First-principles data

Crystal & Space group & System & measured & Theory & Theoretical band gap [eV] \\
\hline
In2Sn7 & P-31m & +1% biaxial strain in the (0001) plane & - & HSE06 & 0.0 \\
LaNi$_{2}$In & R$\bar{3}$m & - & - & MS-PBEl & 0.0 \\
α-ThSi2-type LaSi$_{2}$ & - & - & band gap 0 eV (a metal, no gap) & TM & 0.0 \\
Co6PdNi & Pmm2 & - & - & r²SCAN & 0.0 \\